According to GGA-PBEsol, Cd1 Te2 Zn1 (P-4m2) (+3% uniaxial deformation along [110]) has an onset of strong absorption (10 per μm) of 2.130 eV, a reflectance at 589 nm of 33.49 %, a refractive index at 589 nm of 3.692, an extinction coefficient at 589 nm of 0.435, a refractive index at 193 nm of 1.163 and an extinction coefficient at 193 nm of 2.268. According to GGA-PBEsol, Ag1 B1 Pt1 (P-3m1) (-3% uniaxial deformation along [11-20]) has an energy relative to the unstrained cell of 1.483 meV/atom and a uniaxial stress, positive in tension of -2.005 GPa. At the GGA-PBEsol level, URuGa (P-62m) (+0.75% uniaxial strain along [0001]) shows a density of states within about 0.2 eV of the Fermi level of 1.791 states/eV per atom, a spin polarisation near the Fermi level of 51.33 %, a largest spin moment on one atom of 1.297 μB, an energy relative to the unstrained cell of 0.179 meV/atom and a uniaxial stress, positive in tension of 0.814 GPa. At the PET-OMat-S (machine-learned potential) level, Fe5Pt4Mn (P4/mmm) shows a lowest optical phonon at the zone centre (negative if imaginary) of 45.82 cm⁻¹. According to PET-OMat-S (machine-learned potential), Ir2NiCuAl6 (Amm2) has an energy of formation of -0.6 eV per atom. At the HSE level, Ru2As2TeSe (P-1) shows a lattice constant a of 6.185 Å, a lattice constant b of 6.208 Å, a lattice constant c of 6.267 Å, a density of 8.385 g/cm³, a mean distance to the nearest neighbour of 2.456 Å and a shortest distance from Ru to its first shell of neighbours of 2.383 Å. According to PET-OMAD-S+D3(BJ) (machine-learned potential), CH3N3O2S (P-1) (+3% uniaxial deformation along [001]) has an energy relative to the unstrained cell of 0.176 meV/atom and a uniaxial stress, positive in tension of 0.191 GPa. At the SevenNet-l3i5+D3(BJ) (machine-learned potential) level, C16H8Se3 (P2_12_12_1) (remark: without LO-TO splitting) shows a top optical phonon of 3130 cm⁻¹. At the PET-OMAD-S (machine-learned potential) level, Au4 Li2 Y1 (I4/mmm) shows a lowest optical phonon at the zone centre (negative if imaginary) of 46.21 cm⁻¹. According to r2SCAN+D3(BJ), In2 S2 Se3 (Cm) has a theoretical band gap of 1.8 eV. At the HSE level, Hg2 Mg1 Te4 Zn1 (R3m) shows a lattice constant a of 4.553 Å, a lattice constant c of 44.53 Å, a density of 6.240 g/cm³ and a mean distance to the nearest neighbour of 2.759 Å. According to rev-vdW-DF2, Pt1 S8 Sn2 Zr1 (P3m1) (+1% uniaxial deformation along [1-100]) has a volume of 22 Å³ per atom. According to r²SCAN, CdMn2GeO6 (R3) has a largest spin moment on one atom of 4.445 μB. According to GGA-PBEsol, Ba1 Cd1 F8 H4 (F222) has a volume of 12 Å³ per atom. According to PBEsol+DMFT, BaV2PbO6 (P4/mmm) has a largest lasting moment of a d shell in the paramagnet of 0.439 μB, a largest instantaneous moment of a d shell of 1.592 μB and a mass enhancement of the quasiparticles of 1.673. According to GGA-PBEsol, Fe6NiPtN2 (I4/mmm) has a density of states within about 0.4 eV of the Fermi level of 0.993 states/eV per atom, a spin polarisation near the Fermi level of -49.95 % and a largest spin moment on one atom of 2.387 μB. According to PBEsol+DMFT, Co1 Ir1 Ti6 (I4/mmm) (+4.5% shear deformation between [110] and [001]) has a theoretical band gap of 0.0 eV. According to HSE, NaOsBr6 (R-3m) (at 1 GPa) has a largest spin moment on one atom of 2.202 μB. At the GGA-PBEsol level, Ga1 Mo4 Se4 Te4 (F-43m) shows a density of states within about 0.4 eV of the Fermi level of 0.607 states/eV per atom. According to r²SCAN, La1 Ni1 O2 (P4/mmm) (+0.8% uniaxial deformation along [001]) has a mean transverse strain of -0.151 %. According to MACE-MPA-0+D3(BJ) (machine-learned potential), C16H12N8S2 (P-1) has a volume of 11 Å³ per atom. In experiments on it, the volume is 10.72 Å³/atom (153 K, diffraction). At the SevenNet-0 (machine-learned potential) level, Ag4Ba2SrCaBi4 (C2/m) shows a volume of 32 Å³ per atom. At the HSE level, Hf3NiRh2 (P4/mmm) shows a density of states within about 0.2 eV of the Fermi level of 0.494 states/eV per atom. According to r2SCAN+rVV10, C3 Si2 (R3m) (under 6 GPa pressure) has a lattice constant a of 2.786 Å, a mean distance to the nearest neighbour of 1.719 Å, a shortest distance from C to its first shell of neighbours of 1.536 Å and a longest distance from C to its first shell of neighbours of 1.879 Å.